DFT results

Q: What does HSE06@PBE give for a neutral S vacancy in Ga4Te2SeS (P3m1) (32-atom cell)?
A: The calculated widest gap in the density of states around E$_{F}$ is 0.520 eV and the calculated highest occupied to lowest unoccupied eigenvalue gap is 0.520 eV.

In experiments on undoped SnS2 (4-layer polytype, P63mc), the band gap is 2.22 eV (optical absorption).
Task: estimate the r²SCAN+rVV10 result for Cl substituting for S (site 2 of 2) in 4H-SnS2 (P63mc) (6.25% Cl).
Answer: calculated widest gap in the density of states around E$_{F}$ 1.462 eV and calculated highest occupied to lowest unoccupied eigenvalue gap 0.000 eV

Task: estimate the HSE06@PBE result for rhombohedral NaLuS$_{2}$ (sodium lutetium sulfide) (R$\bar{3}$m, #166).
Answer: calculated widest gap in the density of states around E$_{F}$ 3.288 eV and calculated highest occupied to lowest unoccupied eigenvalue gap 3.288 eV

Task: estimate the HSE06@PBE result for Ge3Si5 (P3m1).
Answer: calculated widest gap in the density of states around E$_{F}$ 0.948 eV and calculated highest occupied to lowest unoccupied eigenvalue gap 0.948 eV

Q: What does HSE06 hybrid DFT give for trigonal ordered W$_{0.5}$Mo$_{0.5}$SeTe (P3m1, #156)?
A: The calculated widest gap in the density of states around E$_{F}$ is 1.054 eV and the calculated highest occupied to lowest unoccupied eigenvalue gap is 1.054 eV.

Task: estimate the HSEsol result for monoclinic ordered Sc$_{0.4}$In$_{0.4}$Ga$_{0.2}$N (Cm, #8).
Answer: calculated widest gap in the density of states around E$_{F}$ 2.712 eV and calculated highest occupied to lowest unoccupied eigenvalue gap 2.712 eV

In experiments on Al0.5In0.5P (alloy, F-43m), the smallest direct gap is 2.69 eV (film, 5 K).
Task: estimate the GGA-PBEsol result for InAlP2 (P-4m2).
Answer: calculated widest gap in the density of states around E$_{F}$ 1.496 eV and calculated highest occupied to lowest unoccupied eigenvalue gap 1.496 eV

Q: What does GGA-PBEsol give for Li substituting for Zn ($\mathrm{Li_{Zn}}$) in orthorhombic ZnGaAlO$_{4}$ (zinc gallium aluminum oxide) (Imma, #74) (sublattice concentration 1/4)?
A: The calculated widest gap in the density of states around E$_{F}$ is 3.439 eV and the calculated highest occupied to lowest unoccupied eigenvalue gap is 0.000 eV.

Q: What does HSE06 hybrid DFT give for Mg2CdZnS4 (R3m)?
A: The calculated widest gap in the density of states around E$_{F}$ is 3.059 eV and the calculated highest occupied to lowest unoccupied eigenvalue gap is 3.059 eV.

Experiment gives In0.5Ga0.5N (alloy, wurtzite, P63mc) a band gap of 1.75 eV (film, 295 K, optical absorption).
Task: estimate the GGA-PBE result for orthorhombic ordered In$_{0.5}$Ga$_{0.5}$N (Pmc2$_{1}$, #26).
Answer: calculated widest gap in the density of states around E$_{F}$ 0.400 eV and calculated highest occupied to lowest unoccupied eigenvalue gap 0.400 eV

Q: What does HSE06 hybrid DFT give for a neutral In vacancy in InAl2GaO6 (R3) (40-atom cell)?
A: The calculated widest gap in the density of states around E$_{F}$ is 2.865 eV, the calculated highest occupied to lowest unoccupied eigenvalue gap is 1.525 eV, the M$_{tot}$ per cell is 3 μB and the largest local spin magnetic moment μ$_{spin}$ is 0.666 μB.

Task: estimate the PBEsol0 result for Ag substituting for Sn ($\mathrm{Ag_{Sn}}$) in tetragonal ordered Sn$_{0.5}$Ge$_{0.5}$O$_{2}$ (P$\bar{4}$2$_{1}$m, #113) (sublattice concentration 1/4) (remark: doubtful).
Answer: calculated widest gap in the density of states around E$_{F}$ 0.958 eV, M$_{tot}$ per cell 0.000 μB and largest local spin magnetic moment μ$_{spin}$ 0.000 μB

Experiment gives Cs2HfCl6 (Fm-3m) an optical gap of 5.6 eV (powder, photoluminescence excitation maximum of the intrinsic 375 nm emission).
Q: What does HSE06@PBE give for Cs2HfCl6 (Fm-3m)?
A: The calculated widest gap in the density of states around E$_{F}$ is 5.754 eV and the calculated highest occupied to lowest unoccupied eigenvalue gap is 5.754 eV.

Experiment gives Si0.5Ge0.5 (alloy, amorphous) an optical gap of 1.43 eV (film, hydrogenated a-Si,Ge:H, about 50 at.% Ge, magnetron sputtered, Tauc plot).
Task: estimate the HSE06@PBE result for C substituting for Ge ($\mathrm{C_{Ge}}$) (site 4 of 4) in triclinic ordered Si$_{0.5}$Ge$_{0.5}$ (P1, #1) (sublattice concentration 1/16).
Answer: calculated widest gap in the density of states around E$_{F}$ 0.960 eV and calculated highest occupied to lowest unoccupied eigenvalue gap 0.960 eV

Task: estimate the PBE0 result for In substituting for Mo ($\mathrm{In_{Mo}}$) in 2H-MoS$_{2}$ (sublattice concentration 1/8) (remark: doubtful).
Answer: calculated widest gap in the density of states around E$_{F}$ 0.657 eV

Task: estimate the HSE06@PBE result for a neutral O vacancy (site 2 of 3) in Sn3GeO8 (Cmmm) (24-atom cell).
Answer: calculated widest gap in the density of states around E$_{F}$ 2.670 eV and calculated highest occupied to lowest unoccupied eigenvalue gap 2.670 eV

Task: estimate the PBE0 result for Br substituting for Se (site 2 of 3) in HfSnSSe3 (P3m1) (8.33% Br).
Answer: calculated widest gap in the density of states around E$_{F}$ 0.863 eV and calculated highest occupied to lowest unoccupied eigenvalue gap 0.000 eV

Task: estimate the HSE06 hybrid DFT result for a 2D sheet of MoTe$_{2}$ (molybdenum telluride).
Answer: calculated widest gap in the density of states around E$_{F}$ 1.555 eV and calculated highest occupied to lowest unoccupied eigenvalue gap 1.555 eV

Q: What does r2SCAN meta-GGA give for Al substituting for Si ($\mathrm{Al_{Si}}$) in trigonal Zn$_{3}$Si$_{2}$GeN$_{6}$ (P31m, #157) (sublattice concentration 1/6) (remark: doubtful: the moment doesn't fit the electron count, so bands are partly filled on this k-mesh)?
A: The calculated widest gap in the density of states around E$_{F}$ is 0.653 eV and the calculated highest occupied to lowest unoccupied eigenvalue gap is 0.000 eV.

Q: What does LAK give for Hg2Zn3S5 (Cm)?
A: The calculated widest gap in the density of states around E$_{F}$ is 0.967 eV and the calculated highest occupied to lowest unoccupied eigenvalue gap is 0.967 eV.

Q: What does HSE06 hybrid DFT give for orthorhombic Mg$_{2}$BiSb$_{3}$O$_{12}$ (Cmm2, #35)?
A: The calculated widest gap in the density of states around E$_{F}$ is 2.155 eV and the calculated highest occupied to lowest unoccupied eigenvalue gap is 2.155 eV.

When undoped Si3N4 (amorphous) is measured, the band gap is 5.0 eV (approximate value).
Task: estimate the r2SCAN meta-GGA result for a neutral N vacancy defect ($\mathrm{Vac_{N}}$) (site 2 of 2) in β-Si$_{3}$N$_{4}$ (28-atom supercell).
Answer: calculated widest gap in the density of states around E$_{F}$ 2.536 eV and calculated highest occupied to lowest unoccupied eigenvalue gap 0.000 eV

Q: What does GGA-PBEsol give for Si substituting for Ga ($\mathrm{Si_{Ga}}$) (site 2 of 2) in rhombohedral ordered In$_{0.5}$GaAl$_{0.5}$O$_{3}$ (R3, #146) (sublattice concentration 1/8)?
A: The calculated widest gap in the density of states around E$_{F}$ is 2.443 eV and the calculated highest occupied to lowest unoccupied eigenvalue gap is 0.000 eV.

Q: What does optB88-vdW give for Te substituting for S ($\mathrm{Te_{S}}$) (site 1 of 5) in monoclinic Cd$_{4}$Hg$_{2}$S$_{5}$Se (Cm, #8) (sublattice concentration 1/15)?
A: The calculated widest gap in the density of states around E$_{F}$ is 0.287 eV and the calculated highest occupied to lowest unoccupied eigenvalue gap is 0.287 eV.

In experiments on SnO2 (P42/mnm), the band gap is 3.5 eV (rutile).
Task: estimate the SCAN result for cassiterite (SnO$_{2}$).
Answer: calculated widest gap in the density of states around E$_{F}$ 1.593 eV and calculated highest occupied to lowest unoccupied eigenvalue gap 1.593 eV

Task: estimate the HSE06 hybrid DFT result for C substituting for N ($\mathrm{C_{N}}$) (site 1 of 5) in rhombohedral GaB$_{4}$N$_{5}$ (R3m, #160) (doped with 6.67% carbon) (remark: doubtful: the moment doesn't fit the electron count, so bands are partly filled on this k-mesh).
Answer: calculated widest gap in the density of states around E$_{F}$ 1.768 eV, calculated highest occupied to lowest unoccupied eigenvalue gap 0.000 eV, M$_{tot}$ per cell 0.556 μB and largest local spin magnetic moment μ$_{spin}$ 0.157 μB

Task: estimate the DFT-LDA result for a neutral Sc vacancy (site 2 of 3) in ScInN2 (P3m1) (36-atom cell) (remark: doubtful: the moment doesn't fit the electron count, so bands are partly filled on this k-mesh).
Answer: calculated widest gap in the density of states around E$_{F}$ 0.934 eV and calculated highest occupied to lowest unoccupied eigenvalue gap 0.000 eV

Q: What does rev-vdW-DF2 give for Sn substituting for Sb ($\mathrm{Sn_{Sb}}$) in cubic Hf$_{4}$CoIr$_{3}$Sb$_{4}$ (hafnium cobalt iridium antimonide) (P$\bar{4}$3m, #215) (sublattice concentration 1/8)?
A: The calculated widest gap in the density of states around E$_{F}$ is 1.157 eV and the calculated highest occupied to lowest unoccupied eigenvalue gap is 0.000 eV.

When In2Ge2O7 (C2/m) is measured, the band gap is 4.43 eV.
Q: What does HSE06@PBE give for thortveitite-type In$_{2}$Ge$_{2}$O$_{7}$ (C2/m, #12)?
A: The calculated widest gap in the density of states around E$_{F}$ is 3.398 eV and the calculated highest occupied to lowest unoccupied eigenvalue gap is 3.398 eV.

Q: What does HSE06@PBE give for orthorhombic ordered Mg$_{0.375}$Zn$_{0.625}$Te (Pmm2, #25)?
A: The calculated widest gap in the density of states around E$_{F}$ is 2.365 eV and the calculated highest occupied to lowest unoccupied eigenvalue gap is 2.365 eV.

Q: What does HSE06 hybrid DFT give for As substituting for Te ($\mathrm{As_{Te}}$) in trigonal Cd$_{3}$Se$_{2}$Te (P3m1, #156) (sublattice concentration 1/4)?
A: The calculated widest gap in the density of states around E$_{F}$ is 0.740 eV and the calculated highest occupied to lowest unoccupied eigenvalue gap is 0.000 eV.

Task: estimate the PBE0 result for monoclinic Ge$_{3}$TiO$_{8}$ (C2/m, #12).
Answer: calculated widest gap in the density of states around E$_{F}$ 4.340 eV and calculated highest occupied to lowest unoccupied eigenvalue gap 4.340 eV